Computed values

At the r2SCAN+rVV10 level, CaMnTe₂ in P3̄m1 shows a volume of 28 Å³/atom.
According to r2SCAN, Rb₃LaF₆ in C2/m has a volume of 23 Å³/atom.
According to r2SCAN, Ti2MoMn3 in P4/mmm has a volume of 13 Å³/atom.
According to r2SCAN, Ga₂SeO₆ in P4₂/mnm has a volume of 10 Å³/atom.
At the r2SCAN+U level, Ca₁₆Fe₅Ti₁₁O₄₇ in P1 shows a volume of 11 Å³/atom.
At the r2SCAN level, MnFeAlSi in Pmmm shows a volume of 12 Å³/atom.
At the r2SCAN level, Ti₂Rh₃Pt₃ in Pmmm shows a volume of 14 Å³/atom.
According to r2SCAN, Pt₄AuZn in P4/mmm has a volume of 15 Å³/atom.
At the r2SCAN level, Y₅Pt₂Au in I4/mcm shows a volume of 25 Å³/atom.
At the r2SCAN level, CoPd in Cmcm shows a volume of 13 Å³/atom.
When NiHg (P4/mmm) is measured, the volume is 13.99 Å³/atom (diffraction). At the r2SCAN level, NiHg in Pm3̄m shows a volume of 15 Å³/atom.
At the r2SCAN level, Nb₆AuIn in Pm3̄ shows a volume of 18 Å³/atom.
At the r2SCAN level, ZrIr₅P in P4/mmm shows a volume of 15 Å³/atom.
In the lab, C14H14B2CuN2O8S4 (P-1) shows a volume of 11.39 Å³/atom (298 K, diffraction). At the r2SCAN+rVV10 level, C14H14B2CuN2O8S4 in P-1 shows a volume of 11 Å³/atom.
Experimentally, ThAs (Fm-3m) has a volume of 26.62 Å³/atom (diffraction). At the r2SCAN+rVV10 level, ThAs in Fm3̄m shows a volume of 27 Å³/atom.
At the r2SCAN level, WPt₂Ag in P4/mmm shows a volume of 16 Å³/atom.